| formula | symmetry | system | observed | functional | remark | result |
|---|---|---|---|---|---|---|
| PtPdGe2 | Pmc21 | (010) surface, slab thickness = 6.2 Å | - | AM05 | - | average DOS within approximately ±0.2 eV of the Fermi level 0.484 states/eV per atom |
| WMoO6 | Pm | - | - | rVV10 | doubtful | conduction-band effective mass 0.85 mₑ |
| ordered Hf0.5Zr0.5O2 | Pc | (010) surface, slab thickness = 10.1 Å | - | LDA | - | VBM depth below vacuum 7.21 eV |
| rock-salt MgS | Fm-3m | (001) surface, slab thickness = 10.4 Å | - | HSE06@PBE | - | EA 2.31 eV |
| Ga3Al2PAs4 | Cm | - | - | PBEsol | - | conduction-band effective mass 0.08 mₑ |
| LaCuSb2 | P4/nmm | (100) surface, slab thickness = 6.5 Å | bulk LaCuSb2 (P4/nmm): band gap 0 eV (a metal, no gap) | PBEsol | - | theoretical electronic band gap 0.00 eV |
| In2Ga3P2As3 | Cm | neutral Ga vacancy (next to 2 As and 2 P), 30-atom cell | - | PBEsol | doubtful | total magnetization of the cell 0.222 Bohr magnetons; maximum local spin moment 0.025 Bohr magnetons |
| TaWTi2N4 | P3m1 | O substituting for N (site 8 of 8), 4.17% O | - | PBEsol | - | unit-cell edge length a 2.874 Å; lattice constant c 22.19 Å; avg. dopant–NN distance (6 neighbors) 2.218 Å; relative change in volume per atom -0.049 % |
| AgO | P42/mmc | (101) surface, slab thickness = 8.3 Å | - | PBEsol | - | average DOS within approximately ±0.2 eV of the Fermi level 0.594 states/eV per atom |
| MgCuAl2 | Cmcm | - | formation enthalpy -63.3 kJ/mol | PBEsol | - | ΔH_f -0.19 eV per atom |
| wurtzite AlN | - | (11-20) surface, slab thickness = 4.7 Å | bulk AlN (2H, P63mc): band gap 6.2 eV (direct) | HSE06@PBE | - | theoretical electronic band gap 3.24 eV |
| AlCu | R-3m | (10-10) surface, slab thickness = 5.6 Å | - | PBE+rVV10L | - | work function Φ 4.44 eV |
| MnP-type CoAs | - | (010) surface, slab thickness = 7.0 Å | - | PBE | - | average distance from each atom to its closest neighbor 2.290 Å; geometric slab thickness excluding atomic radii 5.474 Å; shortest interatomic contact 2.256 Å |
| GaAlB4N6 | Cm | substitutional tin on the aluminum site, 1 out of 6 | - | r2SCAN | - | total magnetization of the cell 1 Bohr magnetons; maximum local spin moment 0.193 Bohr magnetons |
| PdIr | R-3m | - | - | RPBE | - | theoretical electronic band gap 0.00 eV |
| SmO | Fm-3m | La substituting for Sm, 25% La | - | PBEsol | - | total magnetization of the cell 17.66 Bohr magnetons; maximum local spin moment 5.469 Bohr magnetons |
| ordered In0.5Ga0.5S | Pmn21 | substitutional chlorine on the sulfur site (next to 2 Ga and 1 In), 1 out of 16 | - | r2SCAN | doubtful: it relaxed to a cell whose proportions differ from the given one's by over 8% | energy of substitution 0.94 eV |
| Al3GaF12 | Im-3m | - | - | PET-MAD-S 1.6 (machine-learned potential) | - | ΔH_f -3.62 eV per atom |
| Na2PdC2 | P-3m1 | neutral missing carbon atom, pure-element reservoirs, 30-atom supercell | - | PBEsol | doubtful | formation energy 3.45 eV |
| BN | P-6m2 | 2D form, 2 layers thick | BN (cubic, F-43m): electron affinity -0.3 eV | r2SCAN+rVV10 | doubtful | EA 1.05 eV |
| Heusler MnCo2Si | Fm-3m | (110) surface, slab thickness = 5.8 Å | - | LDA | - | average DOS within approximately ±0.2 eV of the Fermi level 0.846 states/eV per atom; maximum local spin moment 2.954 Bohr magnetons |
| monoclinic InGaO3 | C2/m | (001) surface, slab thickness = 17.7 Å | - | r2SCAN | - | EA 5.59 eV |
| β-MgCl2 | P-3m1 | - | volume 22.68 Å³/atom (diffraction) | r2SCAN+rVV10 | - | mean atomic volume 21.8 Å³ per atom |
| AlBAs2 | R3m | - | - | PBE | - | unit-cell edge length a 3.719 Å; lattice constant c 18.74 Å |